First-principles data

Formula & Space group & Case & experiment & Functional & Mean atomic volume [Å^3/atom] \\
\hline
W$_{5}$Nb$_{3}$ & P$\bar{4}$m2, #115 & - & - & r2SCAN meta-GGA & 17.0 \\
K$_{3}$Li$_{2}$I$_{5}$ & Imm2, #44 & - & - & DFT (PBEsol) & 38.4 \\
In$_{3}$NAs$_{2}$ & P3m1, #156 & -3% uniaxial strain parallel to [0001] & - & r2SCAN meta-GGA & 23.6 \\
PtPd & P-6m2 & - & - & EAM (force field) & 14.9 \\
FeCuS & P4/nmm, #129 & - & - & MS-B86bl & 13.5 \\
MoW$_{3}$N$_{8}$ & P$\bar{6}$m2, #187 & - & - & DFT (PBEsol) & 9.4 \\
Hf$_{2}$CrIn & P4/mmm, #123 & +2.4% uniaxial strain parallel to [100] & - & r2SCAN meta-GGA & 19.1 \\
L12 MnNi$_{3}$ & - & -1.6% equibiaxial strain in (001) & unstrained MnNi3 (Pm-3m): volume 11.60 Å³/atom (diffraction) & HSE12s & 12.6 \\